SevenNet-l3i5 (machine-learned potential) run on KLiZnO2 (#12), +2.4% uniaxial strain along [001] finished: volume = 13.6 Å³ per atom
LDA+U run on EuCo4P3 (#123) finished: volume = 13.3 Å³ per atom
DFT-r2SCAN run on CuSnBi (P-43m) finished: volume = 24.3 Å³ per atom
SevenNet-l3i5 (machine-learned potential) run on GePbC (Ima2), at 9 GPa finished: volume = 17.5 Å³ per atom
DFT-PBEsol run on InGaMgO4 (#160), +0.8% biaxial strain in the (0001) plane finished: volume = 11.8 Å³ per atom
BEEF-vdW run on In5Al3As4Sb4 (#160) finished: volume = 31.1 Å³ per atom
DFT-PBEsol run on ordered Ge2.5Si2.5C2 (#160), at 4 GPa finished: volume = 14.2 Å³ per atom
DFT-r2SCAN run on C15 NbCr2 (Fd-3m), +2% uniaxial strain along [110] finished: volume = 13.7 Å³ per atom [expt.: unstrained NbCr2 (Fd-3m): volume 14.13 Å³/atom (diffraction)]
DFT (LDA) run on silicon(IV) selenide (#164), +1.5% biaxial strain in the (0001) plane finished: volume = 20.9 Å³ per atom [expt.: unstrained SiSe2 (Ibam): volume 28.28 Å³/atom (diffraction)]
DFT (LDA) run on POF (#4) finished: volume = 14.3 Å³ per atom
DFT-HSE06 run on Pd3Zn8 (#12) finished: volume = 14.3 Å³ per atom
PET-OMat-S (machine-learned potential) run on NiCu (P3m1), at 2 GPa finished: volume = 11.1 Å³ per atom